Computed values

According to HSE06, Zn<sub>2</sub>In(BO<sub>3</sub>)Cl<sub>2</sub> in R3 has a theoretical band gap of 4.16 eV.
According to rev-vdW-DF2, CuBi in Pmma has a theoretical band gap of 0.00 eV. In experiments on CuBi (NiAs type, P63/mmc), the band gap is 0 eV (a metal, no gap).
At the HSE06 level, (NO2)H4F5 in C2 shows a theoretical band gap of 5.59 eV.
At the HSE06 level, berlinite-type BPO<sub>4</sub> shows a theoretical band gap of 9.35 eV.
At the r²SCAN level, Ir<sub>3</sub>Pt<sub>2</sub>Be<sub>3</sub> in P4/mmm shows a theoretical band gap of 0.00 eV.
According to an optimally tuned hybrid with spin-orbit coupling, Hg<sub>2</sub>InSe<sub>3</sub>I in P2<sub>1</sub> has a theoretical band gap of 1.64 eV.
According to HSE06, MgGe<sub>2</sub>O<sub>4</sub> in P2/m has a theoretical band gap of 3.55 eV.
According to G0W0 with spin-orbit coupling, TeO<sub>2</sub> in Fdd2 has a theoretical band gap of 4.85 eV. Experimentally, TeO2 (P41212) has a band gap of 3.58 eV (powder, 295 K, diffuse reflectance).
According to HSE06, ordered BiI<sub>0.5</sub>Br<sub>0.5</sub> in C2/m has a theoretical band gap of 1.30 eV. Experiment gives BiI0.5Br0.5 (alloy, C2/m) a band gap of 0.1 eV (77 K, laser ARPES on cleaved).
According to HSE06, DyOBr in P4/nmm (remark: 4f levels left out) has a theoretical band gap of 5.64 eV. Measurements on it find an optical gap of 5.41 eV (tetragonal layered, DyOCl-type, powder, diffuse reflectance spectroscopy).
At the PBEsol level, Li9Y in R-3m shows a theoretical band gap of 0.00 eV.
At the HSE06 level, dry ice (CO<sub>2</sub>) shows a theoretical band gap of 8.63 eV.